Simulation summary

| Formula | Space group | lab value | Method | Result |
|---|---|---|---|---|
| CuPt-ordered GaInAs2 | R3m | - | PBE | lowest optical phonon at the zone centre (negative if imaginary) 51.11 cm⁻¹ |
| AlGa3N4 | P3m1 | AlGa3N4 (alloy, P63mc): band gap = 3.95 eV (film, 106 nm, 300 K, spectroscopic ellipsometry) | GW (G₀W₀@PBE) | calculated band gap 3.61 eV |
| Li8NbO6 | R-3 | - | PBE | volume 8.8 Å³ per atom |
| θ-TaN | P-6m2 | - | PBEsol | lowest optical phonon at the zone centre (negative if imaginary) 532.0 cm⁻¹ |